Calculated properties

crystal  space group  case  theory  remark  result  expt.
orthorhombic Co$_{4}$HfTaGe$_{4}$  Cmmm, No. 65  -  r2SCAN  -  volume 13.9 Å³/atom  -
RhCo3  P-6m2  at 5 GPa  PBEsol  -  volumetric strain -1.933 %  -
trigonal Ge$_{2}$BiGaS$_{5}$  P3m1, No. 156  -  rev-vdW-DF2  doubtful: it relaxed to a cell whose proportions differ from the given one's by over 8%  density of states within about 0.2 eV of the Fermi energy 0.286 states/eV per atom  -
nitratine (nitrate of soda)  R$\bar{3}$c, No. 167  at 4 GPa  PBEsol  without LO-TO splitting  ω$_{max}$(Γ) 1443 cm-1  NaNO3 (R-3c): highest zone-centre phonon = 1384 cm⁻¹ (powder, film, micro-Raman)
orthorhombic MgCdHF$_{3}$  Cmcm, No. 63  -  PBEsol  doubtful  reciprocal of the direction-averaged inverse hole effective mass 2.278 m_e  -
MgInB2C2  Pmm2  -  PBEsol  -  ΔH$_{f}$ 0.32 eV atom⁻¹  -
trigonal Zn$_{3}$S$_{2}$Se  P3m1, No. 156  +2% biaxial strain in the (0001) plane  PBEsol  -  volume 20.8 Å³/atom  -
monoclinic palladium diantimonide (PdSb$_{2}$)  C2/c, No. 15  -2.4% biaxial strain in the (001) plane  PBEsol  -  volume 24.1 Å³/atom  unstrained PdSb2 (Pa-3): volume = 22.45 Å³/atom (diffraction)